Simulation summary

At the DFT (PBEsol) level, the (10-10) surface of TaIrCo (P63/mmc) (3.7 Å film) shows a N(E) within ~0.2 eV of E_F of 0.922 states/eV per atom. According to DFT (PBEsol), the point defect Zr(Ta) in Ta2O5 (Pmmn, orthorhombic) (25% Zr) has a theoretical largest eigenvalue gap in the neighborhood of the Fermi level of 1.934 eV and a theoretical HOMO-LUMO gap of 0.000 eV. In the lab, undoped Ta2O5 (phase not stated) shows a band gap of 4.0 eV. At the DFT (PBEsol) level, a neutral Al vacancy in LaScAl2 (Fm-3m) (64-atom cell) shows a N(E) within ~0.4 eV of E_F of 0.577 states/eV per atom. At the r2SCAN meta-GGA level, the point defect Va(Si)[0] in Cs2SiS3 (C2/m, monoclinic) (36-atom cell) shows a total spin magnetic moment of the cell of 2 μ_B and a largest on-site spin moment of 0.485 μ_B. At the PET-OMat-S (machine-learned potential) level, the point defect Va(La)[0] in a sheet of LaHI2 (64-atom cell, from the pure elements) shows an E_f of 7.17 eV. According to r2SCAN meta-GGA, ScPtGaAl (Cmc21) has a length of lattice vector a of 4.187 Å, a length of lattice vector b of 9.748 Å, a length of lattice vector c of 6.679 Å, a calculated density of 8.205 g cm⁻³, an average nearest-neighbor distance ⟨d_NN⟩ of 2.593 Å and a shortest interatomic contact of 2.527 Å. According to r2SCAN meta-GGA, a (010)-cut slab of Mg2ZnSi (about 8 Å thick (on the ordered crystal's own axes), with Al for the outermost Mg) has a WF of 4.17 eV. At the DFT-LDA level, a two-dimensional crystal of Pt4S5Te3 (Pm, monoclinic) (1 layer) (remark: doubtful) shows an electron affinity (EA) of 4.60 eV. At the SCAN level, the alpha-Li2O(110) surface (8.1 Å film) shows an electron affinity (EA) of 1.25 eV. At the DFT (PBEsol) level, Fe3Pt2 (I4/mmm) (remark: doubtful: it relaxed to a cell whose proportions differ from the given one's by over 8%) shows a net magnetization of 1.80 Bohr magnetons per atom. At the DFT (PBEsol) level, the MoNiSi(100) surface (Pnma, orthorhombic) (8.9 Å film) shows a N(E) within ~0.2 eV of E_F of 0.616 states/eV per atom. According to r2SCAN meta-GGA, the (001) surface of Pd4P (I41/a) (11.1 Å film) has a WF of 4.45 eV. According to r2SCAN meta-GGA, Ir8Al7Co (Fd-3m, cubic) (far pair) has a N(E) within ~0.4 eV of E_F of 0.173 states/eV per atom, a spin polarization around the Fermi energy of 0.03 %, a total spin magnetic moment of the cell of 4.904 μ_B and a largest on-site spin moment of 2.049 μ_B. According to DFT (PBEsol), Rh3NiAl6 (P3m1, trigonal) has a formation energy per atom of -0.76 eV per atom. At the HSE06 hybrid DFT level, the Ir2Co(100) surface (C2/m, monoclinic) (18.6 Å film) (remark: doubtful: it includes the strain energy of another functional's geometry) shows a surface energy of 2.81 J/m2. According to HSE06+D3, a two-dimensional crystal of HfS2 (R-3m, rhombohedral) (3 layers) has an ionization potential (IP) of 6.98 eV. According to r2SCAN meta-GGA, Ti4NiAl7 (Immm, orthorhombic) has a length of lattice vector a of 3.873 Å, a length of lattice vector b of 7.816 Å and a length of lattice vector c of 12.04 Å. According to DFT (PBEsol), TiSnSb (Fddd, orthorhombic) has an average volume per atom of 21.2 Å³ per atom. Experiment gives it a volume of 21.56 Å³/atom (diffraction). At the HISS level, CaZn2TeO6 (R3, rhombohedral) shows a theoretical largest eigenvalue gap in the neighborhood of the Fermi level of 5.032 eV and a theoretical HOMO-LUMO gap of 5.032 eV. At the HSE03 level, the (110) surface of Pt4NiAg (P4/mmm) (5.8 Å film) shows a N(E) within ~0.2 eV of E_F of 0.598 states/eV per atom, a spin polarization around the Fermi energy of -16.45 % and a largest on-site spin moment of 1.428 μ_B. At the HSE06 hybrid DFT level, the (001) surface of BaTeS3 (Pnma) (11.0 Å film) shows an electron affinity (EA) of 2.55 eV. According to DFT (PBEsol), SrInAlS4 (P4/nbm, tetragonal) has an average volume per atom of 24.6 Å³ per atom. At the r2SCAN meta-GGA level, the point defect Ag(Ir) in ScIr2In (P4/mmm, tetragonal) (1 in 16) shows a substitutional energy of 1.18 eV. According to MACE-MPA-0+D3(BJ) (machine-learned potential), the point defect Va(As)[0] in In2Ga2P3As (Fmm2, orthorhombic) (32-atom cell, from the pure elements) has an E_f of 2.11 eV. According to r2SCAN meta-GGA, the Mg4IrPtAl2(11-20) surface (P-6m2, hexagonal) (8.6 Å film) has an average nearest-neighbor distance ⟨d_NN⟩ of 2.620 Å, a film thickness measured between the outermost atomic centers of 6.795 Å and a shortest interatomic contact of 2.391 Å. According to DFT (PBEsol), the point defect Li(Ga) in Fe6GaSi (P4/mmm, tetragonal) (1 in 4) has a length of lattice vector a of 3.953 Å, a length of lattice vector c of 5.587 Å, an avg. dopant–NN distance (8 neighbors) of 2.418 Å and a ΔV_atom/V_atom of -0.501 %. According to HSE06 hybrid DFT, the Ra2AuO3(001) surface (Immm, orthorhombic) (13.4 Å film) has a N(E) within ~0.2 eV of E_F of 0.060 states/eV per atom. At the rev-vdW-DF2 level, a two-dimensional crystal of InSiS3 (P-31m, trigonal) (2 layers) shows an ionization potential (IP) of 6.46 eV. At the PET-OMat-S (machine-learned potential) level, TiVS2 (P-31m, trigonal) shows a formation energy per atom of -1.16 eV per atom. At the r2SCAN meta-GGA level, the point defect Va(In)[0] (12-fold site) in Pd5In6 (C2/m, monoclinic) (33-atom cell, Pd-rich) shows an E_f of 0.36 eV. According to HSE06+D3, a two-dimensional crystal of ReSTe (P-1, triclinic) (3 layers) has an electron affinity (EA) of 3.88 eV. According to DFT (PBEsol), the La6CSb2(111) surface (Fm-3m, cubic) (5.8 Å film) has a surface energy of 0.73 J/m2.